Computed values

* zinc-blende SrO (F-43m): PET-OMat-S (machine-learned potential) V/N 22 Å³ per atom [measured: SrO (Fm-3m): volume 14.99 Å³/atom (diffraction)]
* Al1 In2 N3 (P3m1, No. 156), uniaxial strain ∥ [0001]: -0.5%: N12 strain energy Es 0.318 meV atom⁻¹, uniaxial stress σ (positive in tension) -1.390 GPa
* Sb4 Te3 (R-3m, No. 166), at 1.5 gigapascals: rVV10 calculated band gap Eg 0.0 eV
* Rb2MnI4 (I4/mmm): LMBJ me* 1.96 m0
* Mo2 Ni1 Pt1 Ti8 (I4/mmm, No. 139), (100) plane strained biaxially by -1.5%: PBEsol+DMFT max. long-lived d moment (PM state) 0.178 μB, max. d-shell μ_inst 1.752 μB, mass enhancement m*/m 1.180
* Al3 Au2 Ba1 (P6/mmm, No. 191): BLYP V/N 23 Å³ per atom
* In4AlN2Sb3 (R3m): r²SCAN enthalpy of formation 0.1 eV atom⁻¹
* Ge1 Sb2 Sc2 Te7 (P-3m1, No. 164): LDA (remark: doubtful: it includes the strain energy of another functional's geometry) enthalpy of formation -0.5 eV atom⁻¹
* ordered Ga0.2Al0.8N (Immm, No. 71), uniaxial strain ∥ [010]: -3%: HSE06 calculated smallest valence-to-conduction band gap at the same k-point 4.638 eV
* Ba2 Cu1 F2 O2 (I4/mmm, No. 139), under +1.8% shear between [110] and [001]: SevenNet-l3i5 (machine-learned potential) strain energy Es 0.424 meV atom⁻¹, τ 0.457 GPa
* C1 La1 N2 O2 Y1 (P3m1, No. 156): vdW-DF3-opt1 V/N 15 Å³ per atom
* L12 MnPt3 (Pm-3m): PBEsol cell parameter a 3.873 Å, calculated density 18.30 g cm⁻³, mean nearest-neighbour (NN) spacing 2.739 Å, mean Mn–neighbor distance (12 nearest neighbors) 2.739 Å [measured: a = 3.9 Å (cP4)]
* rock-salt ZrC (Fm-3m), +3% biaxial strain in the (110) plane: PBEsol (remark: without LO-TO splitting) highest phonon wavenumber at q = 0 (without LO–TO splitting) 438 cm-1 [measured: unstrained ZrC (Fm-3m): zone-centre TO phonon 13 THz (zone-centre optical mode, TO and LO not distinguished)]
* In2Al3As5 (I-4m2): r²SCAN calculated density 4.554 g cm⁻³, mean nearest-neighbour (NN) spacing 2.516 Å, cell parameter a 4.130 Å, length of lattice vector c 29.30 Å, avg. NN distance at the In site (4 neighbors) 2.614 Å
* Au4Cu2Ga (I4/mmm): LDA (remark: doubtful: it includes the strain energy of another functional's geometry) enthalpy of formation -0.1 eV atom⁻¹
* P2 Pd1 W1 (P6_3/mmc, No. 194): PBEsol electronic density of states near the Fermi level (within about 0.2 eV) 0.240 states/eV per atom, shear modulus (VRH average) 77.07 GPa, E_Hill 204.9 GPa, C11 264.1 GPa, C12 146.0 GPa, C13 169.6 GPa
* ZnIn2Se4 (P-42m): r²SCAN enthalpy of formation -0.8 eV atom⁻¹
* In5AlP4As2 (P3m1): r²SCAN V/N 26 Å³ per atom
* Ba1 Ge1 Mg1 (F-43m, No. 216): PET-OMAD-S (machine-learned potential) enthalpy of mixing ΔH_mix from the Fm-3m end members Mg2Ge and Ba2Ge 4.756 meV atom⁻¹
* Co2 Fe1 In4 (I4/mmm, No. 139): r²SCAN (remark: doubtful) shear modulus (VRH average) 46.36 GPa, E_Hill 116.1 GPa, C11 143.9 GPa, C12 65.73 GPa, C13 59.81 GPa, C33 80.99 GPa
* MnGa12 (Im-3): r²SCAN (remark: doubtful) V/N 17 Å³ per atom
* O6 Pb1 Sn2 Sr1 (R3, No. 146): r²SCAN (remark: doubtful: the cell and its end members may not have kept one structure) enthalpy of mixing ΔH_mix from the R-3 end members PbSnO3 and SrSnO3 16.38 meV atom⁻¹
* MgCuZn2 (I-4m2), on the lattice of MgAgZn2: PBEsol electronic density of states near the Fermi level (within about 0.2 eV) 0.274 states/eV per atom, Fermi velocity averaged over the Fermi surface 10.33 10⁵ m/s, isotropically averaged Drude plasma energy 7.628 eV, in-plane Drude plasma frequency 7.829 eV, bare c-axis plasma frequency ωp,c 7.209 eV, orientationally averaged ρλ figure of merit 10.00 10⁻¹⁶ Ω m²
* cubic BaSi2: PBEsol V/N 25 Å³ per atom [measured: BaSi2 (P-3m1): volume 25.20 Å³/atom (diffraction)]